With r2SCANh, we obtain for ZrSiS [P4/nmm] a formation energy per atom of -1.4 eV atom⁻¹.
Measurements on Y3Sc2Al3O12 (Ia-3d) find a = 12.324 Å. Calculations on YSAG (Y3Sc2Al3O12) with rev-vdW-DF2 yield a unit-cell parameter a of 12.355 Å.
Calculations on monoclinic InTaO4 (r2SCAN-optimized structure) with DD-r2SCANH with spin-orbit coupling yield a calculated band-gap energy of 6.2 eV.
Experiment gives YB2 (P6/mmm) a volume of 11.98 Å³/atom (diffraction). With revTPSS, we obtain for AlB2-type YB2 [P6/mmm, #191] a cell volume per atom of 12 Å^3/atom.
With optB88-vdW, we obtain for Ba2Cu3O4Cl2 [I4/mmm] a calculated band-gap energy of 0.0 eV.
Experimentally, ThRh3 (Pm-3m) has a = 4.146 Å (diffraction). With BEEF-vdW, we obtain for L12 ThRh3 a unit-cell parameter a of 4.153 Å.
Experimentally, CuZn (Pm-3m) has a volume of 12.77 Å³/atom (diffraction). With r2SCAN, at 300 K with vibrations, we obtain for β-brass (CuZn) a cell volume per atom of 13 Å^3/atom.
Measurements on CuSO4 (Pnma) find a volume of 11.30 Å³/atom (diffraction). Calculations on chalcocyanite (CuSO4) with B3LYP yield a cell volume per atom of 12 Å^3/atom.
With LDA, we obtain for K3YF6 [P2_1/c, #14] (remark: without LO-TO splitting) an ω_max(Γ) of 480 cm^-1.
With HSE06+D3, we obtain for Fe2Ge3 [P-4c2, #116] a Fe spin moment of 2.52 μB.
Measurements on MoI2 (Cmce) find a volume of 34.64 Å³/atom (diffraction). With r2SCANh, we obtain for MoI2 [Cmce, #64] a cell volume per atom of 38 Å^3/atom.
As measured, GaTe (C2/m) has a Debye temperature of 158 K (monoclinic). With rVV10, we obtain for monoclinic GaTe [C2/m] a longitudinal sound velocity of 2.96 km s⁻¹, a vT of 1.68 km s⁻¹ and a θ_Debye of 169 K.
With HSEsol, we obtain for ReB4 [P6_3/mmc, #194] a modulus of elasticity in shear (isotropic) of 262 GPa, a Young's modulus (isotropic average) of 626 GPa, an isotropic transverse contraction ratio of 0.196, a C11 of 641 GPa, a C12 of 141 GPa and a C13 of 124 GPa.
Calculations on TlInP2Se6 [P-1, #2] with revPBE+D3 (remark: D3 may have made this false) yield a unit-cell parameter a of 6.486 Å, a b-axis lattice constant of 7.403 Å, a length of lattice vector c of 12.589 Å, an α of 100.73 degrees, a unit cell parameter beta of 92.67 degrees and an angle between the a and b axes of 114.21 degrees.
Calculations on K3Ta2AsSe11 [Cc, #9] with r2SCAN+rVV10 yield a unit-cell parameter a of 14.902 Å, a b-axis lattice constant of 12.882 Å, a length of lattice vector c of 9.946 Å and a unit cell parameter beta of 100.61 degrees.
Calculations on CaIrO3 [Cmcm, #63] with LAK yield a C33 of 343 GPa, a C44 of 69.1 GPa and a C66 of 71.1 GPa.